Calculated properties

rhombohedral ordered Ga0.8Al0.2As0.8Sb0.2 (R3m, no. 160), (11-20) face, 6.1 Å thick by HSE06 → calculated smallest direct gap 0.888 eV
orthorhombic ordered Hg0.6Zn0.4Se0.2Te0.8 (Imm2, no. 44) by HSE06 → calculated smallest direct gap 0.538 eV
CsHgBrI2 (P21/m) by HSE06 → calculated smallest direct gap 3.267 eV
monoclinic ordered In0.6Al0.4As0.2Sb0.8 (C2, no. 5), (100) face, 9.9 Å thick by LDA → calculated smallest direct gap 0.824 eV
orthorhombic ordered GeSe0.5Te0.5 (Pmc2_1, no. 26), sheet, layer count 2 by HSE12 (remark: doubtful: the cells may differ in a second way, such as a distortion that only some of them made, so their differences needn't come from the stated change) → calculated smallest direct gap 1.050 eV
tetragonal SrS3 (strontium trisulfide) (P-42_1m, no. 113) by evGW0@PBEsol → calculated smallest direct gap 2.889 eV
monoclinic ordered In0.8Al0.2As0.6Sb0.4 (Cm, no. 8), (010) face, 6.5 Å thick by HSE06 → calculated smallest direct gap 1.110 eV
monoclinic AsP (C2/m, no. 12), sheet, number of layers: 1 by rVV10 → calculated smallest direct gap 1.869 eV; vs experimental value: bulk P0.5As0.5 (alloy, Cmce): band gap 0.26 eV (absorption edge from polarised infrared reflection)
monoclinic Bi5SbS4Te5 (Cm, no. 8), sheet, number of layers: 1 by r2SCAN+D3(BJ) → calculated smallest direct gap 1.454 eV
trigonal ordered CaAuAs0.5Sb0.5 (P3m1, no. 156), (11-20) face, 9.0 Å thick by PBEsol → calculated smallest direct gap 1.114 eV
trigonal MgBa2F6 (P-3m1, no. 164), (10-10) face, 9.9 Å thick by GW (G0W0 from PBEsol) (remark: doubtful) → calculated smallest direct gap 8.374 eV
rhombohedral CaSrNF (R3m, no. 160), (11-20) face, 5.4 Å thick by HSE06 → calculated smallest direct gap 1.094 eV
monoclinic AlCsSe2 (C2/c, no. 15), (001) face, 11.1 Å thick by HSE06 → calculated smallest direct gap 3.505 eV
orthorhombic LiO2 (lithium superoxide) (Pbca, no. 61) by SCAN → calculated smallest direct gap 0.501 eV
ZrCaP2, (11-20) film, ~9 Å thick, indexed on the ordered crystal's axes, outermost Ca replaced by Mg by HSE12s+SOC → calculated smallest direct gap 0.182 eV
rhombohedral Sn2Se3 (tin sesquiselenide) (R-3c, no. 167), (10-11) face, 5.8 Å thick by HSE06 → calculated smallest direct gap 1.252 eV
rhombohedral PbMgSe2 (R3m, no. 160), (11-20) face, 6.0 Å thick by r2SCAN → calculated smallest direct gap 1.981 eV
hexagonal AlGa2Sb3 (P6_3mc, no. 186) by HSE06 → calculated smallest direct gap 0.904 eV
tetragonal ordered Cd0.2Zn0.8Se0.8Te0.2 (I-4m2, no. 119) by HSE06 → calculated smallest direct gap 1.868 eV
anti-CdCl2-type cesium oxide, (11-20) face, 6.2 Å thick by PBE0@PBE → calculated smallest direct gap 2.776 eV; vs experimental value: bulk Cs2O (R-3m): smallest direct gap 2.2 eV (powder, 4.2 K, optical absorption)
CdZn4SeTe4 (Imm2), (100) surface, 4.3 Å film by BEEF-vdW → calculated smallest direct gap 2.177 eV
rhombohedral ordered Cd0.6Hg0.4S0.2Te0.8 (R3m, no. 160), (11-20) face, 6.8 Å thick by HSE06 → calculated smallest direct gap 1.917 eV
trigonal ZnCaO2 (P3_121, no. 152), (10-10) face, 11.0 Å thick by HISS → calculated smallest direct gap 4.512 eV
Cd3Zn2SeTe4 (R3m), (11-20) surface, 8.8 Å film by r2SCAN → calculated smallest direct gap 1.881 eV